Calculated properties

LDA run on Heusler Co2MnSi finished: net moment = 1.25 μB/atom; vs lab value: saturation moment per atom = 1.242 μB (L2_1 Heusler, 5 K, SQUID magnetometry)
HSEsol run on AsIn, uniaxial strain ∥ [111]: +2%, transverse dimensions constant finished: calculated smallest direct gap = 0.200 eV; vs lab value: unstrained AsIn (zinc blende, F-43m): band gap = 0.42 eV
PBEsol run on orthorhombic Cd2Mg2SeTe3 in Fmm2, no. 42, biaxial ε_∥ = +0.8%, (001) plane finished: lowest optical phonon at the zone centre (negative if imaginary) = 42.85 cm⁻¹, mean electronic relative permittivity = 6.802, long-wavelength refractive index (mean over directions) = 2.608
PET-OMAD-S (machine-learned potential) run on ZrTa3Si4C8 in I-4m2 finished: energy of formation = 0.10 eV/atom
PBE run on chalcopyrite As2GeZn, uniaxial strain ∥ [001]: -3%, transverse dimensions constant finished: mean distance to the nearest neighbour = 2.457 Å, shortest distance from As to its first shell of neighbours = 2.456 Å, longest distance from As to its first shell of neighbours = 2.459 Å
PBE run on cubic CdO in Fm-3m, no. 225, ε_[110] = -0.8%, uniaxial finished: volume = 13.6 Å³/atom; vs lab value: unstrained CdO (Fm-3m): volume = 12.95 Å³/atom (diffraction)
PBE0 run on trigonal Ge3Si in P3m1, no. 156 finished: calculated smallest direct gap = 1.242 eV
PET-OMAD-S (machine-learned potential) run on cubic CNb in Fm-3m, no. 225, in the VC lattice finished: shear modulus (Hill average) = 274.3 GPa, Young's modulus (Hill average) = 734.9 GPa, elastic constant C11 = 1582 GPa, elastic constant C12 = 354.1 GPa, elastic constant C44 = 148.9 GPa, Poisson's ratio (Hill average) = 0.340; vs lab value: unstrained CNb (B1, Fm-3m): shear modulus = 188 GPa (300 K); unstrained CNb (cubic, Fm-3m): Young's modulus = 500 GPa (300 to 700 K); unstrained CNb (fcc, Fm-3m): Poisson's ratio = 0.21
PBEsol run on CuPt-ordered AsIn2P finished: lowest optical phonon at the zone centre (negative if imaginary) = 45.69 cm⁻¹
PBEsol run on cubic AuSb2 in Fm-3m, no. 225 finished: volume = 25.9 Å³/atom; vs lab value: volume = 24.57 Å³/atom (diffraction)
PBE+D3(BJ) run on trigonal HgMg2SeTe2 in P3m1, no. 156, biaxial ε_∥ = -1.2%, (0001) plane finished: energy relative to the unstrained cell = 2.028 meV/atom, mean in-plane stress, positive in tension = -0.823 GPa
MACE-MPA-0 (machine-learned potential) run on cubic GaLi in Fd-3m, no. 227 finished: lowest optical phonon at the zone centre (negative if imaginary) = 152.3 cm⁻¹
PBE run on tetragonal CaCu2O2 in I4_1/amd, no. 141 finished: density = 4.847 g/cm³, mean distance to the nearest neighbour = 1.952 Å, lattice constant a = 5.343 Å, lattice constant c = 9.562 Å, mean distance from the Ca site to its 4 nearest neighbours = 2.474 Å
SevenNet-0+D3(BJ) (machine-learned potential) run on trigonal ClNZn2 in P3m1, no. 156, biaxial ε_∥ = +3%, (0001) plane finished: lowest optical phonon at the zone centre (negative if imaginary) = 60.80 cm⁻¹
PET-OMat-S (machine-learned potential) run on hexagonal AsCl2KMo in P-6m2, no. 187 finished: lowest optical phonon at the zone centre (negative if imaginary) = 75.22 cm⁻¹
r2SCAN run on rhombohedral CuGaS2 in R-3m, no. 166, biaxial ε_∥ = +3%, (0001) plane finished: lattice constant a = 3.633 Å, lattice constant c = 17.00 Å, density = 5.060 g/cm³, mean distance to the nearest neighbour = 2.528 Å, shortest distance from Ga to its first shell of neighbours = 2.525 Å, longest distance from Ga to its first shell of neighbours = 2.525 Å; vs lab value: unstrained CuGaS2 (gallite, I-42d): density = 4.35 g/cm³ (calculated from X-ray cell)
GFN1-xTB (tight binding) run on R8 Ge, biaxial ε_∥ = -1.5%, (11-20) plane finished: volume = 22.0 Å³/atom; vs lab value: unstrained Ge (Fd-3m): volume = 22.63 Å³/atom (diffraction)
PBE run on monoclinic GeN2OSi in P2_1, no. 4, biaxial ε_∥ = +1.2%, (001) plane finished: volume = 13.4 Å³/atom
PBE+D3(BJ) run on rhombohedral BrCaMgP in R3m, no. 160 finished: mean electron mass = 0.50 m_e
PET-OMat-S (machine-learned potential) run on In2Ga2Se3Te in Fmm2 finished: volume = 28.1 Å³/atom
PBE run on zinc-blende GaN in F-43m finished: volume = 11.8 Å³/atom; vs lab value: GaN (P63mc): volume = 11.52 Å³/atom (diffraction)
vdW-DF-cx run on Pd finished: density of states within about 0.2 eV of the Fermi level = 2.156 states/eV per atom, mean Fermi velocity = 2.858 10⁵ m/s, shear modulus (Hill average) = 49.17 GPa, Young's modulus (Hill average) = 136.2 GPa, elastic constant C11 = 230.7 GPa, elastic constant C12 = 180.2 GPa; vs lab value: shear modulus = 43 GPa (polycrystal, 298 K, coarse-grained, ultrasonic), Young's modulus = 121 GPa (isotropic mean value), C11 = 227 GPa (fcc, 300 K), C12 = 173 GPa (fcc)
PBE run on orthorhombic O2Si in Pna2_1, no. 33, biaxial ε_∥ = -3%, (001) plane finished: mean electron mass = 0.54 m_e; vs lab value: O2Si (amorphous): electron mass = 0.5 m_e (film, tunnelling effective mass, thermally grown thin oxide, Fowler-Nordheim tunnelling)
PBEsol run on Sc3GaN4 in P4/mmm finished: bulk modulus = 211 GPa
PBEsol run on perovskite CaCl3Cs, biaxial ε_∥ = -3%, (110) plane finished: calculated smallest direct gap = 5.323 eV
PBEsol run on orthorhombic AgAuS in Cmcm, no. 63 finished: energy of formation = 0.05 eV/atom
PBEsol run on rhombohedral B2LaS6Sc in R-3, no. 148 finished: hole mass (harmonic mean over directions) = 0.658 m_e
SevenNet-l3i5 (machine-learned potential) run on orthorhombic Cd2F6Hg in Immm, no. 71 finished: lowest optical phonon at the zone centre (negative if imaginary) = 72.18 cm⁻¹
r2SCAN run on orthorhombic Si2TiZr in Pmmm, no. 47 finished: volume = 16.2 Å³/atom
LDA run on orthorhombic CuO3Si in Pmn2_1, no. 31, at 2 GPa finished: density of states within about 0.2 eV of the Fermi level = 0.423 states/eV per atom
PBEsol run on antiperovskite CInY3, biaxial ε_∥ = -1.2%, (110) plane (remark: without LO-TO splitting) finished: top optical phonon = 341 cm-1
PBEsol run on trigonal AlAs2Ga2Sb in P3m1, no. 156 finished: density = 4.913 g/cm³, mean distance to the nearest neighbour = 2.482 Å, lattice constant a = 4.114 Å, lattice constant c = 10.10 Å, mean distance from the Sb site to its 4 nearest neighbours = 2.597 Å